compound; space group; case; method; remark; result; measured
CrN; I4/m; -; rMS-RPBEl; doubtful: it includes the strain energy of another functional's geometry; energy of formation -0.12 eV/atom; CrN (Fm-3m): formation enthalpy = -123.4 kJ/mol (298 K)
TiCu2; P63/mmc; (10-10) surface, 12.5 Å film; HSE06; -; calculated band gap 0.00 eV; -
AlBr4Cu; C2; -; HSE06; -; calculated band gap 4.17 eV; AlBr4Cu (P-42c): optical gap = 4.39 eV (powder, diffuse reflectance onset)
SrAg2GaS4; I-42m; (100) surface, 6.7 Å film; PBEsol; -; calculated band gap 0.00 eV; -
NaCl-type HgTe; -; -; HSE06; -; volume 28.0 Å³/atom; HgTe (F-43m): volume = 33.85 Å³/atom (diffraction)
(0 1 0) In2Te3Zr surface; C2/m; 19.2 Å film; PBEsol; -; work function 4.31 eV; -
SC16 GaAs; Pa-3; Sc substituting for Ga, 1 in 16; LDA; doubtful: it includes the strain energy of another functional's geometry; substitution energy -1.03 eV; -
Bi2O6PbSn; R3; -; r²SCAN; -; mean electron mass 1.52 m_e; -
GaMg2O8Sc3; Cm; substitutional chlorine on the oxygen site (site 5 of 8), 1 in 16; HSE06; -; "calculated widest gap near the Fermi level 4.590 eV; calculated gap between filled and empty levels 0.000 eV"; -
(1 0 0) beta-BH4K surface; -; 4.6 Å film; PBEsol; -; electron affinity 1.14 eV; -
MoTa2W9; -; thin film exposing the (10-10) face, about 8 Å thick ({211} on the underlying cubic axes), with Co for the outermost W; r²SCAN; -; net moment 0.39 μB/atom; -
(1 1 0) In4PdY5 surface; P4/mmm; 7.4 Å film; HSE06; -; work function 3.61 eV; -
SSe7Sn2Ti2; P3m1; neutral tin vacancy (site 1 of 2), 36-atom cell; rVV10; -; density of states within about 0.4 eV of the Fermi level 0.637 states/eV per atom; -
(1 0 0) Al5GaMn4 surface; C2/m; 11.8 Å film; PBEsol+DMFT; -; "largest lasting moment of a d shell in the paramagnet 3.562 μB; largest instantaneous moment of a d shell 3.686 μB"; -
(0 1 0) CuV3 surface; Cmmm; 5.8 Å film; HSE06; -; work function 4.48 eV; -
Pd2Pt9Zn; P4/mmm; -; r2SCAN+SOC; -; density of states within about 0.4 eV of the Fermi level 1.089 states/eV per atom; -
Ba2AuAg3Sn4; P-4m2; -; r²SCAN; -; density of states within about 0.4 eV of the Fermi level 0.463 states/eV per atom; -
VInF3; Pm-3m; Mo substituting for V, 1 in 6; PBEsol; doubtful: the k-mesh, or the interpolation on it, may be too coarse; net spin moment of the cell 0.344 μB; -
AlLa2O6Sc; R-3; -; PBEsol; -; highest zone-centre vibration of the computed cell 720.0 cm⁻¹; -
BV; Pnma; neutral boron vacancy, 32-atom cell, V-rich; HSE06; doubtful: it includes the strain energy of another functional's geometry; defect formation energy 1.74 eV; -
(11-20) BaBiO6Rh surface; P312; 10.8 Å film; LDA; doubtful: it includes the strain energy of another functional's geometry; surface energy 0.85 J/m2; -
(1 0 0) Mo3Ta3W2 surface; Immm; 6.4 Å film; EAM (force field); -; surface energy 2.62 J/m2; -
Ir5Sn7; I4mm; substitutional gallium on the tin site (site 2 of 3), 1 in 21; r²SCAN; -; density of states within about 0.4 eV of the Fermi level 0.371 states/eV per atom; -
(1 0 0) Cl2LiRb surface; P4/nmm; 9.4 Å film; PET-MAD-S 1.6 (machine-learned potential); -; surface energy 0.22 J/m2; -
(0 1 0) AgAu2Ca2In3Y surface; Amm2; 6.8 Å film; MGGAC; -; calculated band gap 0.00 eV; -
Ba2MgSi4Zn3; P-4m2; substitutional lithium on the zinc site (4-fold site), 1 in 12; SG4; -; density of states within about 0.4 eV of the Fermi level 0.282 states/eV per atom; -
GeLa2Ni2Si; P4mm; neutral nickel-on-germanium antisite, 24-atom cell; r²SCAN; -; "mean outward shift of the defect site's first shell of neighbours 0.110 Å; largest shift of a host atom 0.132 Å"; -
Pd6STe5; R32; -; PBEsol; -; energy of formation -0.33 eV/atom; -
Ba5Mg4Sr; P4/mmm; substitutional lithium on the magnesium site (site 1 of 2), 1 in 16; r²SCAN; -; substitution energy 0.13 eV; -
C5Ti3Zr2; R-3m; neutral titanium vacancy (site 2 of 2), 40-atom cell; PBEsol; -; density of states within about 0.4 eV of the Fermi level 0.265 states/eV per atom; -
W6Se3S; Amm2; -; rVV10; -; density of states within about 0.4 eV of the Fermi level 0.837 states/eV per atom; -
ceria (CeO2); -; (3 1 1) slab, 9.8 Å film; r²SCAN; -; electron affinity 3.34 eV; CeO2 (Fm-3m): electron affinity = 4 eV (from conduction band minimum versus vacuum)